DFT results

Q: What does HSE06 give for CoRuPd4Al6 (space group I4/mmm) (remark: doubtful: the cell and its end members may not have kept one structure)?
A: The enthalpy of mixing ΔH_mix from the P4/mmm end members CoPd2Al3 and RuPd2Al3 is 34.35 meV/atom.

Task: estimate the r2SCAN result for Nb3Ru6InGa2 (space group Immm).
Answer: volumetric mass density 10.48 g/cm³, average nearest-neighbor distance 2.655 angstrom, lattice parameter a 4.396 angstrom, cell parameter along the b axis 6.227 angstrom, lattice constant c 13.19 angstrom and mean nearest-neighbour (NN) distance of gallium for a coordination number of 8 2.674 angstrom

Q: What does r2SCAN+SOC give for TaNbRu3 (space group Cmcm) (remark: doubtful: it includes the strain energy of another functional's geometry)?
A: The E_form is -0.25 eV atom⁻¹.

Task: estimate the HSE06 result for MgTiRhTl (space group F-43m).
Answer: theoretical lowest direct band-gap energy E_dir 1.517 eV

Task: estimate the vdW-DF result for LaIrAl5 (space group P4/mmm).
Answer: mean atomic volume 20.4 A^3/atom

Task: estimate the r2SCAN result for Ag2MgSnS3Se (space group Cm).
Answer: volumetric mass density 4.488 g/cm³, average nearest-neighbor distance 2.472 angstrom, lattice parameter a 8.146 angstrom, cell parameter along the b axis 8.035 angstrom, lattice constant c 7.280 angstrom and conventional unit cell angle β 124.0 degrees

Q: What does PET-MAD-S 1.6 (machine-learned potential) give for SrTiN2 (space group R-3m)?
A: The elastic modulus C44 is 126.8 GPa, the Poisson's ratio (Hill) is 0.208, the polycrystalline P-wave velocity is 7.949 km s⁻¹, the S-wave velocity of the polycrystalline material is 4.828 km s⁻¹ and the Debye temperature (elastic) is 679.1 K.

Task: estimate the revTPSS result for SrMgAsH (space group P3m1).
Answer: mean atomic volume 19.9 A^3/atom

Task: estimate the r2SCAN result for Cu3AsTe2Se2 (space group C2) (+3% [001] uniaxial strain, lateral dimensions fixed).
Answer: average nearest-neighbor distance 2.460 angstrom, distance from arsenic to the closest atom in its first coordination shell 2.522 angstrom and longest As bond length in the first coordination shell 2.692 angstrom

Task: estimate the rVV10 result for 3R-molybdenum ditelluride (space group R3m).
Answer: energy difference ΔE with respect to the trigonal prismatic 2H phase 2.82 meV/atom

Q: What does r2SCAN give for ordered Mg2Si0.5Ge0.5O4 (space group I-4) (remark: doubtful)?
A: The hole effective mass m_h* harmonically averaged over directions is 4.432 m0.

Q: What does LDA give for Li3In (space group Fm-3m) (at p = 3 GPa)?
A: The density of states within about 0.2 eV of the Fermi energy is 0.361 states/eV per atom and the ⟨v_F⟩ is 8.911 10⁵ m/s.

Task: estimate the rVV10 result for TaWSe3S (space group Pm) (+1.5% equibiaxial strain in (001), other strain components zero).
Answer: theoretical energy gap 0.00 eV

Task: estimate the r2SCAN result for Ti6Nb3NiPd2 (space group Cmmm) (under +1.12% shear between [100] and [001]).
Answer: wavenumber of the lowest-lying optical phonon at the Brillouin zone centre (negative if imaginary) 81.62 cm⁻¹

Task: estimate the vdW-DF3-opt2 result for CdZn2S3 (space group Imm2).
Answer: theoretical lowest direct band-gap energy E_dir 1.456 eV

Task: estimate the LDA result for ordered KRbS0.5Se0.5 (space group P4mm).
Answer: E_form -1.05 eV atom⁻¹

Q: What does HSE06+D3(BJ) give for TlIn3H4S4 (space group P1)?
A: The theoretical energy gap is 2.21 eV.

Task: estimate the r2SCAN+D3(BJ) result for SbSBr (space group C2/m) (at 4 GPa).
Answer: wavenumber of the lowest-lying optical phonon at the Brillouin zone centre (negative if imaginary) 58.90 cm⁻¹

Q: What does r2SCAN give for HgSb2S2Cl2 (space group C2/m)?
A: The ⟨d_NN⟩ (S site, 3-fold coordination) is 2.611 angstrom.

Task: estimate the SevenNet-l3i5 (machine-learned potential) result for YAg4Al (space group F-43m).
Answer: K_0 77 GPa

Task: estimate the r2SCAN result for Pb2HgSSe2 (space group Imm2).
Answer: wavenumber of the lowest-lying optical phonon at the Brillouin zone centre (negative if imaginary) -46.73 cm⁻¹

Q: What does vdW-DF-C09 give for SrBi2O4 (space group C2/m)?
A: The E_form is -1.84 eV atom⁻¹.

Q: What does r2SCAN give for Mg2CoZn2Hg (space group C2/m)?
A: The wavenumber of the lowest-lying optical phonon at the Brillouin zone centre (negative if imaginary) is 50.62 cm⁻¹.

Q: What does r2SCAN give for TaPt2 (space group Cmcm)?
A: The mean atomic volume is 16.1 A^3/atom.
When TaPt2 (Cmcm) is measured, the volume is 15.90 Å³/atom (diffraction).